Computed values

We ran r²SCAN on LiTcF6 (space group Fm-3m) and found that its unit-cell parameter a is 7.717 angstrom, its density is 3.162 g/cc and its average nearest-neighbour interatomic distance is 1.886 angstrom.
When SnSTe (space group I2_12_12_1) (-2% uniaxial strain along [100]) is calculated with HSE06, the unit-cell parameter a is 5.981 angstrom, the b-axis lattice constant is 6.669 angstrom, the unit cell dimension c is 10.68 angstrom, the density is 4.342 g/cc, the average nearest-neighbour interatomic distance is 2.530 angstrom and the shortest Te–neighbor distance in the first coordination shell is 2.743 angstrom.
We ran r²SCAN on Rb2PbZnF6 (space group Fm-3m) (at 7.5 GPa) and found that its unit-cell parameter a is 8.583 angstrom, its density is 5.857 g/cc, its average nearest-neighbour interatomic distance is 2.218 angstrom, its shortest Rb–neighbor distance in the first coordination shell is 3.040 angstrom, its maximum distance from Rb to its first-shell neighbors is 3.040 angstrom and its volumetric change is -9.204 %.
In the lab, BP (F-43m) shows a = 4.538 Å (sphalerite, 298 K, low-temperature form) and a density of 2.89 g/cm³. We ran r²SCAN on zincblende BP (space group F-43m) and found that its unit-cell parameter a is 4.537 angstrom, its density is 2.973 g/cc, its average nearest-neighbour interatomic distance is 1.964 angstrom and its shortest distance between boron and a neighbouring atom is 1.964 angstrom.
We ran r²SCAN on double perovskite CaHe2ZrF6 and found that its unit-cell parameter a is 8.539 angstrom, its density is 2.703 g/cc and its average nearest-neighbour interatomic distance is 2.240 angstrom.
We ran PBEsol on CaTl2I4 (space group C2/m) (-3.6% uniaxial strain along [010]) and found that its unit-cell parameter a is 15.68 angstrom, its b-axis lattice constant is 4.422 angstrom, its density is 5.548 g/cc, its average nearest-neighbour interatomic distance is 3.164 angstrom, its shortest I–neighbor distance in the first coordination shell is 3.088 angstrom and its maximum distance from I to its first-shell neighbors is 3.372 angstrom.
Measurements on unstrained ZnSnAs2 (I-42d) find a density of 5.53 g/cm³ (298 K, pycnometry). Measurements on unstrained ZnSnAs2 (chalcopyrite, I-42d) find a = 5.851, c = 11.704 Å (298 K). When chalcopyrite ZnSnAs2 (space group I-42d) (+1% biaxial strain in the (001) plane) is calculated with HSE06, the unit-cell parameter a is 5.943 angstrom, the unit cell dimension c is 11.68 angstrom, the density is 5.378 g/cc, the average nearest-neighbour interatomic distance is 2.528 angstrom, the shortest Sn–neighbor distance in the first coordination shell is 2.624 angstrom and the maximum distance from Sn to its first-shell neighbors is 2.624 angstrom.
We ran r²SCAN on CsYSnCl6 (space group P312) (-2.25% biaxial strain in the (0001) plane) and found that its unit-cell parameter a is 7.079 angstrom, its unit cell dimension c is 7.806 angstrom, its density is 2.712 g/cc, its average nearest-neighbour interatomic distance is 2.759 angstrom, its shortest Cl–neighbor distance in the first coordination shell is 2.643 angstrom and its maximum distance from Cl to its first-shell neighbors is 2.827 angstrom.
We ran HSE06 on KLiO (space group Cmce) and found that its unit-cell parameter a is 8.700 angstrom, its b-axis lattice constant is 6.358 angstrom, its unit cell dimension c is 6.391 angstrom, its density is 2.331 g/cc and its average nearest-neighbour interatomic distance is 2.175 angstrom.
We ran r2SCAN+D3(BJ) on Ga5Al3TeSe7 (space group P3m1) (-1.5% biaxial strain in the (0001) plane) and found that its unit-cell parameter a is 3.735 angstrom, its unit cell dimension c is 32.90 angstrom, its density is 4.638 g/cc, its average nearest-neighbour interatomic distance is 2.450 angstrom, its shortest Se–neighbor distance in the first coordination shell is 2.438 angstrom and its maximum distance from Se to its first-shell neighbors is 2.450 angstrom.
When ScInBiO2 (space group I4mm) (-2.4% biaxial strain in the (001) plane) is calculated with r²SCAN, the unit-cell parameter a is 3.642 angstrom, the unit cell dimension c is 13.31 angstrom, the density is 7.535 g/cc, the average nearest-neighbour interatomic distance is 2.324 angstrom, the shortest Bi–neighbor distance in the first coordination shell is 3.318 angstrom and the maximum distance from Bi to its first-shell neighbors is 3.804 angstrom.
When NbIn2 (space group P4/mmm) is calculated with r²SCAN, the unit-cell parameter a is 3.001 angstrom, the unit cell dimension c is 7.198 angstrom, the density is 8.260 g/cc and the average nearest-neighbour interatomic distance is 2.900 angstrom.
We ran r²SCAN on Ru2CuAl3 (space group Cmmm) and found that its unit-cell parameter a is 4.126 angstrom, its b-axis lattice constant is 12.50 angstrom, its unit cell dimension c is 3.050 angstrom, its density is 7.319 g/cc, its average nearest-neighbour interatomic distance is 2.537 angstrom and its shortest Al–neighbor distance in the first coordination shell is 2.504 angstrom.
We ran r2SCAN+D3(BJ) on Hf2ZrSSe5 (space group Cm) and found that its unit-cell parameter a is 6.483 angstrom, its b-axis lattice constant is 11.22 angstrom, its unit cell dimension c is 6.164 angstrom, its density is 6.480 g/cc, its average nearest-neighbour interatomic distance is 2.612 angstrom and its conventional unit cell angle β is 90.08 °.
We ran PBEsol on Nb3Zn (space group Pm-3n) and found that its unit-cell parameter a is 5.107 angstrom, its density is 8.581 g/cc and its average nearest-neighbour interatomic distance is 2.629 angstrom.
When Zn3Al (space group Cmmm) is calculated with r²SCAN, the unit-cell parameter a is 5.417 angstrom, the b-axis lattice constant is 7.704 angstrom, the unit cell dimension c is 2.848 angstrom, the density is 6.236 g/cc and the average nearest-neighbour interatomic distance is 2.708 angstrom.
We ran r²SCAN on SrSbBiO6 (space group P312) (+1.5% uniaxial strain along [11-20]) and found that its unit-cell parameter a is 5.428 angstrom, its unit cell dimension c is 5.352 angstrom, its density is 6.189 g/cc, its average nearest-neighbour interatomic distance is 2.075 angstrom, its shortest Bi–neighbor distance in the first coordination shell is 2.107 angstrom and its maximum distance from Bi to its first-shell neighbors is 2.119 angstrom.
We ran r²SCAN on Na2NiZnO4 (space group P2/m) (+2.4% uniaxial strain along [100]) and found that its unit-cell parameter a is 5.380 angstrom, its b-axis lattice constant is 2.918 angstrom, its unit cell dimension c is 5.508 angstrom, its density is 4.777 g/cc, its average nearest-neighbour interatomic distance is 2.040 angstrom and its shortest Ni–neighbor distance in the first coordination shell is 1.923 angstrom.
As measured, unstrained MgTe (wurtzite, P63mc) has a = 4.53, c = 7.38 Å and a density of 3.85 g/cm³. When wurtzite MgTe (space group P63mc) (-3% uniaxial strain along [11-20]) is calculated with r²SCAN, the unit-cell parameter a is 4.587 angstrom, the unit cell dimension c is 7.504 angstrom, the density is 3.773 g/cc, the average nearest-neighbour interatomic distance is 2.783 angstrom, the shortest Mg–neighbor distance in the first coordination shell is 2.783 angstrom and the maximum distance from Mg to its first-shell neighbors is 2.801 angstrom.
In experiments on CsNdS2 (R-3m), a = 4.19, c = 23.926 Å. We ran PBEsol on CsNdS2 (space group R-3m) and found that its unit-cell parameter a is 4.164 angstrom, its unit cell dimension c is 23.74 angstrom, its density is 4.769 g/cc and its average nearest-neighbour interatomic distance is 2.975 angstrom.
When V2AlC (P63/mmc) is measured, a = 2.913, c = 13.14 Å (H phase (Cr2AlC type)) and the density is 4.81 g/cm³ (polycrystal). When V2AlC MAX phase (space group P6_3/mmc) is calculated with r²SCAN, the unit-cell parameter a is 2.886 angstrom, the unit cell dimension c is 13.12 angstrom, the density is 4.945 g/cc, the average nearest-neighbour interatomic distance is 2.188 angstrom, the shortest C–neighbor distance in the first coordination shell is 2.009 angstrom and the maximum distance from C to its first-shell neighbors is 2.009 angstrom.
Measurements on CdAl2Te4 (I-4) find a = 6.01, c = 12.21 Å (powder) and a density of 5.1 g/cm³ (defect chalcopyrite (uncertain)). When defect chalcopyrite CdAl2Te4 (space group I-4) is calculated with PBEsol, the unit-cell parameter a is 6.139 angstrom, the unit cell dimension c is 11.79 angstrom, the density is 5.058 g/cc and the average nearest-neighbour interatomic distance is 2.661 angstrom.
We ran PBEsol on HfCuZn (space group P-6m2) and found that its unit-cell parameter a is 4.277 angstrom, its unit cell dimension c is 2.892 angstrom, its density is 11.14 g/cc and its average nearest-neighbour interatomic distance is 2.600 angstrom.
In experiments on Se (phase not stated), the density is 4.79 g/cm³ (one of several solid forms). We ran rVV10 on Se (space group C2/m) and found that its unit-cell parameter a is 7.409 angstrom, its b-axis lattice constant is 4.057 angstrom, its unit cell dimension c is 4.691 angstrom, its density is 4.533 g/cc, its average nearest-neighbour interatomic distance is 2.327 angstrom and its conventional unit cell angle β is 124.9 °.
When Sn2PtSSe5 (space group P3m1) is calculated with r2SCAN+rVV10, the unit-cell parameter a is 3.757 angstrom, the unit cell dimension c is 17.67 angstrom, the density is 6.606 g/cc, the average nearest-neighbour interatomic distance is 2.620 angstrom, the shortest Pt–neighbor distance in the first coordination shell is 2.454 angstrom and the maximum distance from Pt to its first-shell neighbors is 2.508 angstrom.
In experiments on Pt (Fm-3m), the density is 21.45 g/cm³ (pure). When Pt (space group I4/mmm) is calculated with r²SCAN, the unit-cell parameter a is 3.380 angstrom, the unit cell dimension c is 2.716 angstrom, the density is 20.89 g/cc and the average nearest-neighbour interatomic distance is 2.716 angstrom.
Measurements on TiRu (Pm-3m) find a = 3.067 Å (B2). We ran r²SCAN on B2 TiRu (space group Pm-3m) and found that its unit-cell parameter a is 3.066 angstrom, its density is 8.577 g/cc and its average nearest-neighbour interatomic distance is 2.656 angstrom.
Experimentally, unstrained Bi2O2Se (tetragonal layered, I4/mmm) has a = 3.88, c = 12.16 Å. We ran PBEsol on Bi2O2Se (space group I4/mmm) (+1.5% uniaxial strain along [001]) and found that its unit-cell parameter a is 3.863 angstrom, its unit cell dimension c is 12.33 angstrom, its density is 9.546 g/cc, its average nearest-neighbour interatomic distance is 2.508 angstrom, its shortest Se–neighbor distance in the first coordination shell is 3.273 angstrom and its maximum distance from Se to its first-shell neighbors is 3.863 angstrom.
When Ba2ZrSnO6 (space group Fm-3m) is calculated with r²SCAN, the unit-cell parameter a is 8.331 angstrom, the density is 6.669 g/cc and the average nearest-neighbour interatomic distance is 2.248 angstrom.
We ran r²SCAN on BaRuAs (space group P4/nmm) (-1% biaxial strain in the (001) plane) and found that its unit-cell parameter a is 4.157 angstrom, its unit cell dimension c is 10.01 angstrom, its density is 6.018 g/cc, its average nearest-neighbour interatomic distance is 2.738 angstrom, its shortest Ru–neighbor distance in the first coordination shell is 2.431 angstrom and its maximum distance from Ru to its first-shell neighbors is 2.431 angstrom.
When W5Mo4 (space group I4/mmm) (at 2.5 GPa) is calculated with r²SCAN, the unit-cell parameter a is 9.455 angstrom, the unit cell dimension c is 3.153 angstrom, the density is 15.35 g/cc, the average nearest-neighbour interatomic distance is 2.728 angstrom, the shortest Mo–neighbor distance in the first coordination shell is 2.728 angstrom and the maximum distance from Mo to its first-shell neighbors is 2.731 angstrom.
When Cu2CdSnSSe3 (space group Cm) (+3% uniaxial strain along [010]) is calculated with r²SCAN, the unit-cell parameter a is 8.181 angstrom, the b-axis lattice constant is 8.428 angstrom, the unit cell dimension c is 6.874 angstrom, the density is 5.447 g/cc, the average nearest-neighbour interatomic distance is 2.407 angstrom and the shortest Cu–neighbor distance in the first coordination shell is 2.290 angstrom.